First-principles data

compound, symmetry, system, functional, result, measured
InTi3B, "Pm-3m, No. 221", -, r2SCAN, calculated VBM–CBM gap 0.0 eV, -
Cs2SHI, "P2_1/m, No. 11", sulfur-site chlorine (ClS), the study of a defect in HSE06 (with r2SCAN+rVV10's lattice and size correction), defect acceptor ionization energy EA − EV calculated with HSE06 2.63 eV; HSE06-calculated depth ΔE of the deepest defect level from the closer of Ec and Ev 1.91 eV; impurity donor depth below the bottom of the conduction band with the HSE06 hybrid functional 1.91 eV, -
CuCoHf2Ge2, "Pmc2_1, No. 26", -, r2SCAN, site magnetic moment (max.) 1.07 μ_B; μ_0M_s 0.00 T; spin polarization ratio at the Fermi energy (absolute value) 0.00 %; energy by which FM order is favored over the best competing order -33 meV per magnetic atom, -
Sc6Cu2O, C2/m, -, r2SCAN, atomic volume 18 A^3/atom, -
Pt2Ge, "I4/mmm, No. 139", -, r2SCAN, atomic volume 17 A^3/atom, -
Cd2Ge2As3P, C2, -, r2SCAN+rVV10, mass density 5.37 g/cc; energy relative to competing phases 2 meV atom⁻¹; cohesive energy (E_coh) 3.08 eV per atom, -
Hf4CaSe8, "R-3m, No. 166", neutral selenium vacancy defect (VSe), r2SCAN+rVV10, change in net magnetic moment per vacancy 0.00 μ_B, -
Sc3GeN2, P63/mmc, (10-11) surface, r2SCAN+rVV10, surface energy γ 1.9 J m-2, -
NiMg3O4, "Pm-3m, No. 221", -, r2SCAN+U+rVV10, atomic volume 9 A^3/atom, -
yttrium indate (YInO3), "P6_3cm, No. 185", -, r2SCAN, calculated VBM–CBM gap 2.6 eV, "band gap = 3.8 eV (powder, diffuse reflectance edge)"
chalcopyrite ZnGeSb2, "I-42d, No. 122", -, r2SCAN, electronic dielectric permittivity εel (r2SCAN meta-GGA) 19.20, -
Al2FeSc6, "P-62m, No. 189", -, r2SCAN, elastic shear modulus 37 GPa; Young's modulus of elasticity 95 GPa, -